[rev-vdW-DF2] TaRu2Cu [I-4m2], constrained to the TaRu2Pt lattice: net magnetization = 0.01 Bohr magnetons per atom
[r2SCAN] Cs2LiInCl6 [P-3m1]: mean atomic volume = 29.1 Å^3/atom; vs lab value: Cs2LiInCl6 (R-3m): volume = 28.02 Å³/atom (diffraction)
[TM] 8H-ZnS, ε_biax = +1.6% in the (11-20) plane: calculated Eg^dir = 2.101 eV; vs lab value: unstrained ZnS (8H, P63mc): band gap = 3.83 eV
[PBEsol] PtAg3 [Pm-3m], ε_biax = +2% in the (111) plane (remark: doubtful): mean carrier speed at the Fermi energy = 8.870 10⁵ m/s
[PBEsol] beta-HgS [F-43m]: mean atomic volume = 25.5 Å^3/atom; vs lab value: volume = 25.05 Å³/atom (diffraction)
[PBEsol] PtRh5 [P-62m]: formation energy from the elements = 0.04 eV atom⁻¹
[SevenNet-0 (machine-learned potential)] hexagonal diamond Sn: mean atomic volume = 36.7 Å^3/atom; vs lab value: Sn (I41/amd): volume = 27.05 Å³/atom (diffraction)
[LDA] SbSBr [C2/m]: lowest zone-center optical phonon frequency (negative if imaginary) = 55.34 cm⁻¹
[MACE-MPA-0 (machine-learned potential)] Y3PtNi2 [P4/mmm] (remark: without LO-TO splitting): maximum zone-center phonon frequency (no LO-TO splitting) = 149 cm⁻¹
[r2SCAN] Sc2HfZnN [P4/mmm], constrained to the Sc2TiZnN lattice: ρλ product along [001] = 15.52 10⁻¹⁶ Ω m²
[r²SCAN+rVV10] ScGeSe3 [Cmc21]: lowest zone-center optical phonon frequency (negative if imaginary) = 20.01 cm⁻¹
[MACE-MPA-0+D3(BJ) (machine-learned potential)] CdLiVO4 [Cmcm], at 5 GPa: mean atomic volume = 12.1 Å^3/atom
[LDA] ScNi4Au [F-43m]: formation energy from the elements = -0.45 eV atom⁻¹
[PBEsol] BaTiN2 [P4/nmm] (remark: doubtful: two programs disagree under PBEsol): hole effective mass (harmonic mean over directions) = 0.772 mₑ
[r2SCAN] α-quartz GeO2 [P3121]: lowest zone-center optical phonon frequency (negative if imaginary) = 121.3 cm⁻¹, ⟨ε∞⟩ = 2.949, n_avg (long-wavelength limit, mean over directions) = 1.717, extraordinary minus ordinary refractive index = 0.028; vs lab value: refractive index = 1.708 (crystalline, 4-coordinated Ge, at 589 nm, mean over crystal directions if anisotropic), size of the birefringence = 0.04 (hexagonal); GeO2 (P42/mnm): electronic permittivity = 4.4 (along c)
[r2SCAN] NbCoNiSi2 [F222]: net magnetization = 0.21 Bohr magnetons per atom